Simulation summary

We ran r²SCAN on hafnium tantalum aluminum carbide (HfTa2AlC4) (Pmmm) and found that its resistivity at 300 K is 22.4 μΩ cm.
When AlB2-type MgB2 (P6/mmm) is calculated with GGA-PBEsol (remark: doubtful), the resistivity at 300 K is 5.8 μΩ cm. Measurements on it find a resistivity of 16 μΩ cm (single crystal, 270 K, approximate).
When Sc2GeTe (R3m) is calculated with GGA-PBEsol, the resistivity at 300 K is 32.5 μΩ cm.
We ran GGA-PBEsol on TiO (P-62m) (remark: doubtful) and found that its resistivity at 300 K is 23.2 μΩ cm. Experimentally, TiO (phase not stated) has a resistivity of 170 μΩ cm.
When CaZrIr2Al intermetallic (I-4m2) is calculated with GGA-PBEsol, the resistivity at 300 K is 31.1 μΩ cm.
When MgLa3Y2 intermetallic (P4/mmm) is calculated with GGA-PBEsol, the resistivity at 300 K is 79.8 μΩ cm.
When PdAg3 intermetallic (P63/mmc) is calculated with GGA-PBEsol, the resistivity at 300 K is 2.1 μΩ cm.
When Sc3HfSb2C2 (P3m1) is calculated with GGA-PBEsol (remark: doubtful), the resistivity at 300 K is 34.3 μΩ cm.
When CoAl4 intermetallic (I4/mmm) ([110]–[001] shear strain: +3.38%) is calculated with r²SCAN, the resistivity at 300 K is 8.2 μΩ cm.
We ran r²SCAN on YAu2Sn (I4/mmm) and found that its resistivity at 300 K is 21.0 μΩ cm.
We ran r²SCAN on Ta3Ru (Fm-3m) and found that its resistivity at 300 K is 9.3 μΩ cm.
When HfRu2In intermetallic (Fm-3m) is calculated with GGA-PBEsol, the resistivity at 300 K is 30.0 μΩ cm.
We ran GGA-PBEsol on Mo2Ru4AgAl intermetallic (R-3m) and found that its resistivity at 300 K is 56.5 μΩ cm.
When barium silver germanide (BaAgGe) (P4/nmm) is calculated with GGA-PBEsol, the resistivity at 300 K is 83.2 μΩ cm.
We ran r²SCAN on AuCd5 intermetallic (P-62m) (at the lattice parameters of AuAg5) and found that its resistivity at 300 K is 4.1 μΩ cm.
When TaTiW3 intermetallic (I4mm) is calculated with GGA-PBEsol, the resistivity at 300 K is 10.8 μΩ cm.
When yttrium ruthenium aluminum silicide (YRu2AlSi) (I4mm) is calculated with r²SCAN (remark: doubtful), the resistivity at 300 K is 34.9 μΩ cm.
When PdCu intermetallic (R-3m) is calculated with r²SCAN, the resistivity at 300 K is 2.9 μΩ cm. When PdCu (Pm-3m) is measured, the resistivity is 5.48 μΩ cm (polycrystal, 295 K, resistometry).
When LaIrPt intermetallic (Imma) (at the lattice parameters of LaIrNi) is calculated with GGA-PBEsol, the resistivity at 300 K is 31.8 μΩ cm.
We ran r²SCAN on LaCuAl intermetallic (Imm2) and found that its resistivity at 300 K is 75.2 μΩ cm.
When ZnRuGa (Pmmm) is calculated with GGA-PBEsol, the resistivity at 300 K is 7.2 μΩ cm.
When lutetium gold germanide (LuAuGe) (P63mc) (-2% [1-100] uniaxial strain) is calculated with GGA-PBEsol (remark: doubtful), the resistivity at 300 K is 71.5 μΩ cm. Experiment gives unstrained LuAuGe (P63mc) a resistivity of 90 μΩ cm (polycrystal, 300 K).
We ran GGA-PBEsol on HfAu5 intermetallic (P-62m) and found that its resistivity at 300 K is 19.6 μΩ cm.
We ran r²SCAN on YHfB4 (Immm) and found that its resistivity at 300 K is 9.1 μΩ cm.